DFT results

## CrTi<sub>2</sub>N<sub>3</sub> (Immm, orthorhombic)
PBEsol results
unit-cell edge length a: 2.955 angstrom
unit-cell parameter b: 4.172 angstrom
c: 8.773 angstrom
mass per unit volume: 5.827 g/cm3
average nearest-neighbor distance: 2.056 angstrom
shortest nearest-neighbor distance: 2.050 angstrom

## IrPdGe (P4/nmm), Si substituting for Ge, 1 in 8
PET-MAD-S 1.6 (machine-learned potential) results
ΔE<sub>sub</sub>: -0.89 eV

## (11-20)-oriented SnCuAuAg surface (P3m1, trigonal), film thickness 8.4 Å
PBE+D3 results
calculated band gap E<sub>g</sub>: 0.00 eV

## MoRu2Co (P4/mmm)
AM05 results
density of states within about 0.4 eV of the Fermi energy: 0.858 states/eV per atom

## ReSSe (P-3m1), sheet, 4 layers
PBE+D3(BJ) results
cleavage energy E<sub>cl</sub>: 0.77 J m-2

## TaWMo₂P₄ (Amm2, #38), neutral Mo vacancy (V(Mo)) (site 2 of 2), 24-atom cell
r2SCAN results
mean outward displacement of first-shell atoms from the defect site: -0.036 angstrom
maximum host-atom displacement: 0.062 angstrom

## wurtzite SiGe (P63mc), (10-10) surface, 6.8 Å film, hydrogen-capped
LDA results
calculated band gap E<sub>g</sub>: 1.06 eV
experiment: Si0.5Ge0.5 (alloy, amorphous): optical gap 1.45 eV (film, hydrogenated a-Si,Ge:H, about 50 at.% Ge, glow discharge, Tauc plot)

## vanadium diselenide (P-3m1, trigonal), sheet, 4L
vdW-DF-cx results
remark: not the ground state
total magnetic moment per atom: 0.16 μB per atom

## (1 0 0)-oriented silver indium selenide surface (P4/nmm, tetragonal), film thickness 7.9 Å
PBEsol results
IP: 4.69 eV

## PtPdCu2 (C2/m)
EAM (force field) results
volume: 13.0 Å³ per atom

## (0001)-oriented ordered W<sub>0.75</sub>Mo<sub>0.25</sub> surface (R-3m, rhombohedral), film thickness 4.6 Å
MACE-MPA-0 (machine-learned potential) results
surface energy γ: 3.67 J m-2

## PbSi<sub>2</sub>Ge<sub>3</sub> (P3m1, trigonal), As incorporated on the Ge sublattice (AsGe) (next to 1 Pb and 3 Si), +0.75% biaxial strain in the (0001) plane (cubic {111}), 1 in 12 substituted
r2SCAN results
density of states within about 0.4 eV of the Fermi energy: 0.212 states/eV per atom

## InY<sub>3</sub>N<sub>4</sub> (Pm-3m, cubic)
r2SCAN+rVV10 results
mixing enthalpy with respect to Fm-3m YN and Fm-3m InN: 28.70 meV per atom

## (0 0 1)-oriented Ga<sub>2</sub>Ge<sub>2</sub>O<sub>7</sub> surface (C2/c, monoclinic), film thickness 4.6 Å
SCAN results
remark: doubtful: it includes the strain energy of another functional's geometry
surface energy γ: 1.16 J m-2

## Sr2TiO4 (Immm), neutral O vacancy (site 3 of 3), under -0.75% of biaxial strain in the (100) plane, 35-atom cell, from the pure elements
PBEsol results
ΔE<sub>f</sub>: 5.77 eV

## alpha-GeSe (Pnma), sheet, 2 layers
LDA results
electron affinity (EA): 3.85 eV
experiment: GeSe (Pnma): electron affinity 4.27 eV (ionisation energy less the band gap)

## W3TiSi2C6 (P31m)
r2SCAN results
remark: doubtful: the cell and its end members may not have kept one structure
mixing enthalpy with respect to P3m1 WSiC<sub>2</sub> and P3m1 WTiC<sub>2</sub>: 215.5 meV per atom

## Cd<sub>6</sub>S<sub>3</sub>Te<sub>2</sub>Se (P31m, trigonal)
PBEsol results
remark: doubtful: it includes the strain energy of another functional's geometry
mixing enthalpy with respect to P3m1 Cd<sub>2</sub>SSe and P3m1 Cd<sub>2</sub>STe: -0.654 meV per atom

## platinum disulfide (P-3m1, trigonal), P incorporated on the S sublattice (PS), biaxial ε<sub>∥</sub> = -0.8% on (0001), doping level 1/18
LDA results
remark: doubtful: it includes the strain energy of another functional's geometry
ΔE<sub>sub</sub>: 0.26 eV

## SnSi<sub>2</sub>Ge<sub>3</sub>N<sub>8</sub> (Pm, monoclinic)
PBEsol results
avg. distance from Si to its 4 NNs: 1.787 angstrom
avg. distance from Sn to its 4 NNs: 1.988 angstrom

## Pd<sub>6</sub>Te<sub>5</sub>Se (R32, rhombohedral)
PBEsol results
density of states within about 0.4 eV of the Fermi energy: 0.525 states/eV per atom
mixing enthalpy with respect to P63/mmc PdSe and P63/mmc PdTe: 7.164 meV per atom

## Hf<sub>5</sub>CN<sub>4</sub> (R-3m, rhombohedral), neutral N self-interstitial (N<sub>i</sub>), 30-site supercell, all Δμ = 0 relative to the elemental phases
PET-OMat-S (machine-learned potential) results
ΔE<sub>f</sub>: 2.51 eV

## (1 0 0)-oriented SnLiSb surface (Cmc2<sub>1</sub>, orthorhombic), film thickness 8.5 Å
PBEsol results
IP: 4.34 eV

## FeTi2P2Cl2 (Cm)
PBEsol results
remark: doubtful
volume: 17.0 Å³ per atom

## (11-20)-oriented Al<sub>3</sub>NPAs surface (P3m1, trigonal), film thickness 7.3 Å
r2SCAN results
surface energy γ: 0.42 J m-2

## WTiSi<sub>4</sub> (F222, orthorhombic), Zr incorporated on the Ti sublattice (ZrTi), 1-in-6 replacement
PET-OMAD-S (machine-learned potential) results
ΔE<sub>sub</sub>: 0.44 eV

## KAlTi2O6 (Amm2)
PBEsol results
unit-cell edge length a: 6.858 angstrom
unit-cell parameter b: 5.478 angstrom
c: 8.509 angstrom
mass per unit volume: 2.679 g/cm3
average nearest-neighbor distance: 1.861 angstrom
shortest nearest-neighbor distance: 1.759 angstrom

## Ga<sub>4</sub>P<sub>2</sub>AsSb (R3m, rhombohedral)
PBEsol results
elastic stiffness coefficient c<sub>11</sub>: 91.67 GPa
elastic stiffness coefficient c<sub>12</sub>: 80.30 GPa
elastic stiffness coefficient c<sub>13</sub>: 33.34 GPa
elastic stiffness coefficient c<sub>33</sub>: 143.3 GPa
elastic stiffness coefficient c<sub>44</sub>: 36.99 GPa

## Ge2SeTe (P21/m), sheet, 2 layers
vdW-DF-cx results
remark: doubtful: the cells may differ in a second way, such as a distortion that only some of them made, so their differences needn't come from the stated change
electron affinity (EA): 3.89 eV

## Hf<sub>2</sub>CN (P4/mmm, tetragonal)
PBEsol results
ΔE<sub>f</sub>: -1.55 eV/atom

## corundum-type indium oxide, neutral O-site vacancy (VO), 30-atom supercell
LDA results
calculated gap between the highest occupied and lowest unoccupied levels: 0.000 eV

## ZnGaAlO4 (Imma), In substituting for Zn, 1 in 4
LDA results
remark: doubtful
net μ<sub>spin</sub> per cell: 0.003 μB
maximum local spin moment: 0.000 μB